Computed values

PtSbS (P213) by rev-vdW-DF2 → net moment 0.00 μB/atom
antiperovskite Fe3ZnN by revTPSS (remark: the magnetic order is undecided) → net moment 1.21 μB/atom; vs measured: saturation moment per atom 0.9576 μB (5 K, magnetometry)
AlB4O7(OH) (Pmmn) by r2SCAN meta-GGA → net moment 0.00 μB/atom
TiFe2As (I4/mmm) by r2SCAN meta-GGA → net moment 0.00 μB/atom
MnAu6Zn (C2/m) by r2SCAN meta-GGA (remark: the magnetic order is undecided) → net moment 0.54 μB/atom
HfNb2O5 (Immm) by r2SCAN meta-GGA → net moment 0.00 μB/atom
AlO(NO3) (Pnma) by r2SCAN meta-GGA → net moment 0.00 μB/atom
CuAuCrO5 (Cmc21) by r2SCAN+U → net moment 0.00 μB/atom
Cr2NbN2 (P-3) by r2SCAN+rVV10 → net moment 0.00 μB/atom
TlInSiF6 (Cmme) by r2SCAN+rVV10 → net moment 0.00 μB/atom
GeIr2O6 (P2/c) by r2SCAN meta-GGA → net moment 0.00 μB/atom
Sc3Si4Bi3 (P-62m) by r2SCAN+rVV10 → net moment 0.00 μB/atom
ZnCr2O4 (Fd-3m) by r2SCAN+U → net moment 0.00 μB/atom
Li3NiPd12B2 (Cm) by r2SCAN meta-GGA → net moment 0.08 μB/atom
Sn4WSiO9 (I-4) by r2SCAN meta-GGA → net moment 0.00 μB/atom
Ba2MnAlN3 (C2/c) by r2SCAN meta-GGA → net moment 0.00 μB/atom
CuVF3 (P4mm) by r2SCAN+U → net moment 0.00 μB/atom
LiBe2H3(BH4)2 (I-4) by r2SCAN meta-GGA → net moment 0.00 μB/atom
ScMg3TiSb4 (C2) by r2SCAN+rVV10 → net moment 0.00 μB/atom
double perovskite NaLa2RuO6 by r2SCAN meta-GGA → net moment 0.00 μB/atom
half-Heusler MnIrSb by r2SCAN meta-GGA (remark: the magnetic order is undecided) → net moment 1.15 μB/atom; vs measured: saturation moment per atom 1.27 μB (C1_b half-Heusler)
Ti6N (P-31c) by r2SCAN meta-GGA → net moment 0.00 μB/atom
SrYO(BO3) (P-62m) by r2SCAN meta-GGA → net moment 0.00 μB/atom
MgSi2P2S2 (Fdd2) by r2SCAN meta-GGA → net moment 0.00 μB/atom